First-principles data

Cu2 O4 Pt1 (#12) by r2SCAN+U → atomic volume 11.1 Å^3/atom
Al1 C2 Hf4 (#63) by r2SCAN → atomic volume 15.9 Å^3/atom
La5Au3Al17 (I4mm) by r2SCAN → atomic volume 21.0 Å^3/atom
As1 Rh2 Sn1 (#11) by r2SCAN → atomic volume 17.1 Å^3/atom
Ni6 Si4 Zr1 (#187) by r2SCAN → atomic volume 12.0 Å^3/atom
KRhP (P4/nmm) by r2SCAN+rVV10 → atomic volume 26.5 Å^3/atom
B2 Cr5 Ge1 (#140) by r2SCAN → atomic volume 10.9 Å^3/atom
Mg1 Pd3 (#225) by r2SCAN → atomic volume 15.3 Å^3/atom
In1 Mg1 Sc1 Zr1 (#47) by r2SCAN → atomic volume 22.2 Å^3/atom
Cu3ZnFe4O12 (Im-3) by r2SCAN+U → atomic volume 9.8 Å^3/atom
La3Ga2Si4 (C2/m) by r2SCAN → atomic volume 22.3 Å^3/atom
Cr4 Cu3 S8 (#160) by r2SCAN → atomic volume 17.0 Å^3/atom
C12H19Cl3O2 (#4) by r2SCAN+rVV10 → atomic volume 9.5 Å^3/atom
Rb1 S2 Tl1 (#140) by r2SCAN+rVV10 → atomic volume 27.5 Å^3/atom
Br2 Cs1 Re3 S4 (#14) by r2SCAN+rVV10 → atomic volume 26.2 Å^3/atom [measured: volume 26.49 Å³/atom (diffraction)]
Mg4ZnIn4 (I4/mmm) by r2SCAN → atomic volume 22.1 Å^3/atom
Mg1 Y8 (#69) by r2SCAN → atomic volume 32.6 Å^3/atom
LaPdPt4 (P-6m2) by r2SCAN → atomic volume 18.6 Å^3/atom
Co3 Cr3 Mn2 O16 (#8) by r2SCAN+U → atomic volume 10.0 Å^3/atom
N1 Zn1 Zr3 (#221) by r2SCAN → atomic volume 17.4 Å^3/atom
Cl6 Cs1 Sr1 U1 (#163) by r2SCAN+U → atomic volume 39.9 Å^3/atom
C18H18O4S2 (#5) by r2SCAN+rVV10 → atomic volume 9.6 Å^3/atom [measured: volume 10.40 Å³/atom (296 K, diffraction)]
Fe1 Nb1 Ru2 (#225) by r2SCAN → atomic volume 14.6 Å^3/atom
C13H18N2O (#4) by r2SCAN+rVV10 → atomic volume 8.5 Å^3/atom
Co1 Fe1 Sc1 Zr1 (#99) by r2SCAN → atomic volume 15.9 Å^3/atom
La4 Sb8 Zn3 (#121) by r2SCAN+rVV10 → atomic volume 27.3 Å^3/atom
As1 Cl3 F6 H1 O1 P1 (#62) by r2SCAN+rVV10 → atomic volume 16.4 Å^3/atom
Ge2 Na3 Np1 Te6 (#12) by r2SCAN+rVV10 → atomic volume 29.6 Å^3/atom
ordered Mg0.25Zn0.75Ag (#123) by r2SCAN → atomic volume 16.0 Å^3/atom
Be1 N4 Sr1 Zr2 (#63) by r2SCAN → atomic volume 12.3 Å^3/atom
Nd2ScSi2 (P4/mbm) by r2SCAN → atomic volume 24.2 Å^3/atom
Cl2 I1 Rh1 (#12) by r2SCAN+rVV10 → atomic volume 25.4 Å^3/atom